Computed values

Crystal  Symmetry  System  Method  Remark  CBM depth below vacuum [eV]  observed
ZrTiI4  -  neutral point defect Va_I (site 2 of 4) in a sheet, 36-atom cell  DFT-HSE06  -  3.49  -
La2Pt2SbP(11-20) surface  P3m1  8.8 Å film  SOGGA  -  3.65  -
InClBr2  C2  nanosheet, 3 layers  r2SCAN+D3(BJ)  -  4.25  -
Cd2Zn3S2Te3(11-20) surface  R3m  6.3 Å film  DFT-HSE06  -  3.46  -
Pb4SnSe2Te3(010) surface  Imm2  12.6 Å film  r2SCAN+rVV10  -  3.35  -
CsMgTlTe2(010) surface  C2/m  4.7 Å film  AM05  -  1.30  -
Na2LiRhH6(110) surface  Fm-3m  10.2 Å film  DFT (LDA)  -  2.90  -
BeZnGe2As4(100) surface  I-4  13.8 Å film  HISS  -  4.09  -
double perovskite Ca2FeOsO6(010) surface  P21/c  11.0 Å film  HISS  doubtful: the run may have ended in a false, metastable or unconverged electronic or spin state  4.63  -
scheelite-type calcium tungstate(101) surface  -  14.2 Å film  DFT-r2SCAN  doubtful: the cell isn't fully relaxed  1.71  -
laurionite-type BaHOCl(010) surface  -  4.8 Å film  DFT-PBEsol  -  1.36  -
wolframite indium niobate(010) surface  -  5.8 Å film  DFT-r2SCAN  -  3.92  -
Mo3S2Se4  -  point defect As_S (site 2 of 2) in a sheet, 16.7% As  r2SCAN+rVV10  doubtful  5.40  -
Ca5ZnO6  C2/m  (010) surface, 5.0 Å film  DFT-r2SCAN  -  1.51  -
In2Te3 (indium(III) telluride)  -  nanosheet  DFT-PBEsol  -  4.42  -
GaAlSe3  Cmc21  nanosheet, 1 layer  r2SCAN+D4  -  3.89  -
Cd3Zn2SeTe4(100) surface  I-4m2  6.6 Å film  DFT-PBEsol  -  4.00  -
Cs2CaI4(100) surface  I4/mmm  15.1 Å film  optPBE-vdW  -  2.24  -
CdZn2S3  R3m  (11-20) surface, 5.8 Å film  DFT-r2SCAN  -  3.56  -
SrAuP(100) surface  Cmc21  12.0 Å film  PBEsol+D3(BJ)  -  3.77  -
TlHgCl3(100) surface  Pnma  9.1 Å film  DFT-HSE06  -  3.50  -
La2WN4(010) surface  Fddd  13.3 Å film  DFT-PBEsol  -  2.99  -
CdHg2Se3(010) surface  Cc  13.0 Å film  DFT-HSE06  -  4.66  -
CaCuBi(010) surface  Pnma  11.5 Å film  DFT-HSE06  -  3.39  -
KNaTl2O2(010) surface  Cm  5.3 Å film  r2SCAN+D3(BJ)-ATM  -  2.43  -
Hg3S2Se(010) surface  Cmc21  7.3 Å film  DFT-r2SCAN  -  4.76  -
Ga3AlSeTe5(010) surface  Cm  4.1 Å film  DFT (LDA)  -  4.14  -
PbI2 (lead iodide)  P3m1  nanosheet, 3 layers  MGGAC  -  3.51  -
2H-WS2  P63/mmc  sheet, 3 layers  r2SCAN+rVV10  -  4.01  WS2 (R3m): electron affinity 3.62 eV (film, 1 layer, inverse photoemission with UPS)
Sb2Se3  -  S substituting for Se (site 1 of 2) in a sheet, 1 in 18  DFT-HSE06  doubtful: the result may have an error that comes from the set-up or the analysis  3.66  -
Li4BaAs2(11-20) surface  R-3m  11.1 Å film  DFT-PBEsol  -  2.86  -
Ge2Si(100) surface  Cmc21  11.8 Å film, hydrogen-capped  DFT-r2SCAN  -  3.31  -